Formula; Space group; System; Method; Average volume per atom [Å^3/atom]; experiment
Pd5In; R32; -; PET-MAD-S 1.6 (machine-learned potential); 15.7; -
CsBrF2; R-3m, No. 166; -; vdW-DF-C09; 22.3; -
Ti2N; P-3m1, No. 164; -; HSE06 hybrid DFT; 12.1; Ti2N (I41/amd): volume 12.58 Å³/atom (diffraction)
Mg3Te2S; Cc, No. 9; -0.75% (001) biaxial strain; DFT (PBEsol); 29.0; -
chalcopyrite CuGaTe2; I-42d, No. 122; -; r2SCAN+D3(BJ); 26.8; -
ordered MgSe0.5Te0.5; R-3m, No. 166; -2.4% (0001) biaxial strain; WC; 22.7; -
CaRh2GaSi; I4mm, No. 107; at p = 15 GPa; HSE06 hybrid DFT; 15.7; -
SrYCd4; I-4m2, No. 119; -; DFT-LDA; 26.2; -